DFT results

| Compound | Space group | System | Theory | Remark | Result | experiment |
|---|---|---|---|---|---|---|
| ordered TaAs$_{0.5}$P$_{0.5}$ | Imm2 | (001) biaxial strain, ε = -1% | rSCAN | - | density of states within about 0.2 eV of the Fermi energy 0.119 states/eV per atom; strain energy per atom 4.125 meV atom⁻¹; mean in-plane stress (negative in compression) -3.910 GPa | - |
| ScFeBC | P4mm | - | MACE-MPA-0 (machine-learned potential) | without LO-TO splitting | highest Γ-point phonon frequency 1049 1/cm | - |
| cobalt(II) telluride | P6$_{3}$/mmc | (0001) biaxial strain, ε = +1.5% | MACE-MPA-0 (machine-learned potential) | without LO-TO splitting | highest Γ-point phonon frequency 220 1/cm | - |
| CoNiCu2 | P4mm | - | DFT (LDA) | - | volume per atom 10.5 Å3/atom | - |
| LiIrIn$_{2}$ | Fm-3m | - | DFT (LDA) | - | volume per atom 16.4 Å3/atom | volume = 16.88 Å³/atom (diffraction) |
| Hf$_{2}$CN | P4/mmm | under biaxial strain of +3% in the (100) plane, other dimensions fixed | WC | - | density of states within about 0.2 eV of the Fermi energy 0.241 states/eV per atom; mean magnitude of the group velocity on the Fermi surface 8.498 10⁵ m/s | - |
| Mo$_{2}$Ni | Fm-3m | - | MACE-MPA-0 (machine-learned potential) | without LO-TO splitting | highest Γ-point phonon frequency 136 1/cm | - |
| PdNiSi$_{2}$ | Pmn2$_{1}$ | lattice fixed to that of PdNiGe$_{2}$ | DFT-PBEsol | - | mean nearest-neighbour distance 2.392 Å; Si-site bond length averaged over the 8 nearest neighbours 2.576 Å | - |
| Ga2AlAs3 | I-4m2 | +2% uniaxial strain along [110] | DFT-PBE | - | strain energy per atom 2.159 meV atom⁻¹; axial stress under uniaxial loading (tensile positive) 1.528 GPa | - |
| ordered PtSe$_{0.25}$S$_{1.75}$ | - | two-dimensional crystal, in-plane strain: +1%, biaxial | DFT-r2SCAN | - | conduction-band effective mass 0.69 mₑ | - |
| Au$_{4}$GaSb | R3 | - | PET-OMat-S (machine-learned potential) | - | formation enthalpy -0.01 eV/atom | - |
| Ta3NiSi4 | Pm | - | MACE-MPA-0 (machine-learned potential) | - | lowest ω$_{opt}$(Γ) (< 0 if imaginary) 79.08 1/cm | - |
| Zr5AgSn3 | P63/mcm | - | DFT-r2SCAN | - | formation enthalpy -0.56 eV/atom | - |
| Mo2Co | Fm-3m | at 10 GPa | DFT-PBE | - | a 5.651 Å; crystallographic density D$_{x}$ 9.234 g/cm³; mean nearest-neighbour distance 2.447 Å; minimum first-shell coordination distance d$_{min}$ of Co 2.447 Å; maximum first-shell bond length around cobalt 2.447 Å; relative volume change -4.373 % | - |
| YCo$_{4}$B | P6/mmm | - | DFT-PBEsol | - | crystallographic density D$_{x}$ 7.796 g/cm³; mean nearest-neighbour distance 2.230 Å; a 4.935 Å; c 6.775 Å; avg. 1NN shell distance (Co site) 2.219 Å | a = 5.026 Å (CeCo4B type, 298 K) |
| Zr$_{2}$CN | R-3m | - | DFT-PBEsol | - | a 3.262 Å; c 15.99 Å; crystallographic density D$_{x}$ 7.047 g/cm³; mean nearest-neighbour distance 2.304 Å | - |